Simulation summary

formula & space group & method & remark & result & experiment \\
\hline
CaEu2Te3 & P-3m1 & r2SCAN & the magnetic order is undecided & largest atom-resolved magnetic moment 6.91 Bohr magnetons; Js 0.79 T; magnitude of the spin polarization at the Fermi level 100 %; magnetic energy difference ΔE = E_other − EFM (lowest-energy other order) 1 meV per magnetic atom & - \\
LiCoS2O8 & C2/m & PBE+U & - & largest atom-resolved magnetic moment 2.88 Bohr magnetons; Js 0.00 T; magnetic energy difference ΔE = E_other − EFM (lowest-energy other order) -29 meV per magnetic atom & - \\
Mn2Rh3Sb & P-3m1 & r2SCAN & - & largest atom-resolved magnetic moment 4.00 Bohr magnetons; Js 1.30 T; magnitude of the spin polarization at the Fermi level 95 %; magnetic energy difference ΔE = E_other − EFM (lowest-energy other order) 26 meV per magnetic atom & - \\
PtCu2Cl6 & P2_1/c & r2SCAN+rVV10 & - & largest atom-resolved magnetic moment 0.56 Bohr magnetons; Js 0.00 T; magnetic energy difference ΔE = E_other − EFM (lowest-energy other order) -11.1 meV per magnetic atom & - \\
Y2NiFeO6 & P21/c & r2SCAN+U & - & largest atom-resolved magnetic moment 3.72 Bohr magnetons; Js 0.64 T; magnitude of the spin polarization at the Fermi level 100 %; magnetic energy difference ΔE = E_other − EFM (lowest-energy other order) 15 meV per magnetic atom & - \\
CrCoSr2O5 & Ima2 & r2SCAN+U & - & largest atom-resolved magnetic moment 2.73 Bohr magnetons; Js 0.00 T; magnetic energy difference ΔE = E_other − EFM (lowest-energy other order) -105 meV per magnetic atom & - \\
perovskite FeNaF3 & - & r2SCAN+U & - & largest atom-resolved magnetic moment 3.44 Bohr magnetons; Js 0.00 T; magnetic energy difference ΔE = E_other − EFM (lowest-energy other order) -26 meV per magnetic atom & ordered moment 4.242 μB (for Fe, powder neutron diffraction) \\
KRuSe2 & C2/c & r2SCAN & - & largest atom-resolved magnetic moment 1.00 Bohr magnetons; Js 0.00 T; magnitude of the spin polarization at the Fermi level 0.0 %; magnetic energy difference ΔE = E_other − EFM (lowest-energy other order) -16 meV per magnetic atom & - \\
KLaMn2O6 & P4/mmm & r2SCAN & - & largest atom-resolved magnetic moment 2.33 Bohr magnetons; Js 0.00 T; magnetic energy difference ΔE = E_other − EFM (lowest-energy other order) -97 meV per magnetic atom & - \\
Li2GeTcO5 & P4/nmm & r2SCAN+rVV10 & - & largest atom-resolved magnetic moment 1.48 Bohr magnetons; Js 0.00 T; magnetic energy difference ΔE = E_other − EFM (lowest-energy other order) -194 meV per magnetic atom & - \\
VGaF6 & R-3 & r2SCAN+rVV10 & the magnetic order is undecided & largest atom-resolved magnetic moment 1.54 Bohr magnetons; Js 0.25 T; magnetic energy difference ΔE = E_other − EFM (lowest-energy other order) 0.0 meV per magnetic atom & - \\
K3Fe2S4 & P-1 & r2SCAN & - & largest atom-resolved magnetic moment 3.41 Bohr magnetons; Js 0.00 T; magnetic energy difference ΔE = E_other − EFM (lowest-energy other order) -180 meV per magnetic atom & - \\